Ba2SnTiO6 (space group P4/mmm) was studied in GGA-PBEsol, where its volume equals 13.3 Å³/atom. SnC (space group P63/mmc) was studied in rev-vdW-DF2 (remark: doubtful: the gap is so narrow that the bands may be crossed or inverted), where its theoretical band gap equals 0.03 eV. Within MS2, NaLaHfSnO6 (space group I-4) is found to have an electron effective mass of 0.63 m_e. tetradymite-type Sb2SeTe2 ((0001) biaxial strain, ε = +0.8%) was studied in vdW-DF-C09 (remark: without LO-TO splitting), where its highest zone-center phonon equals 176 cm-1. Experiment gives unstrained Sb2SeTe2 (rhombohedral tetradymite-type, R-3m) a highest zone-centre phonon of 168 cm⁻¹ (300 K, polarised micro-Raman). Within PET-OMAD-S (machine-learned potential), HfNb2Mo3N6 (space group P3m1) is found to have a volume of 10.4 Å³/atom. Within r²SCAN, AlTaO4 (space group I41/amd) is found to have an elastic constant C33 of 463.5 GPa, an elastic constant C44 of 88.69 GPa, a Poisson's ratio (Hill average) of 0.329, a longitudinal speed of sound in a polycrystal of 7.524 km/s, a transverse speed of sound in a polycrystal of 3.799 km/s and an elastic Debye temperature of 577.8 K. Within MACE-MPA-0 (machine-learned potential), VTiO3 (space group Pm-3m) (pressure: 4 GPa) is found to have a lowest optical phonon at the zone centre (negative if imaginary) of -260.3 cm⁻¹. TiMo2TaSe8 (space group Pmm2) was studied in r²SCAN+rVV10, where its density of states within about 0.4 eV of the Fermi level equals 0.474 states/eV per atom. Within LDA, rutile TiO2 (sheared by +1.5% between the [100] and [001] axes) (remark: doubtful) is found to have an electron effective mass of 0.77 m_e. Experiment gives unstrained TiO2 (anatase, I41/amd) an electron mass of 1 m_e (smallest effective mass, slightly oxygen-deficient). ordered Ga0.5Al0.5N (space group C2/m) was studied in GGA-PBEsol, where its volume equals 10.5 Å³/atom. Within PET-MAD-S 1.6 (machine-learned potential), AgAlS2 (space group R3m) is found to have a formation energy of -0.85 eV/atom. Within r²SCAN, zinc-blende CdTe is found to have a Poisson's ratio (Hill average) of 0.343, a longitudinal speed of sound in a polycrystal of 3.251 km/s, a transverse speed of sound in a polycrystal of 1.591 km/s and an elastic Debye temperature of 162.7 K. Measurements on it find a Poisson's ratio of 0.41 (zincblende), a longitudinal speed of sound of 3.35 km/s (zincblende), a transverse speed of sound of 1.7 km/s (zincblende, 300 K) and a Debye temperature of 158 K (from elastic constants, from measured elastic constants).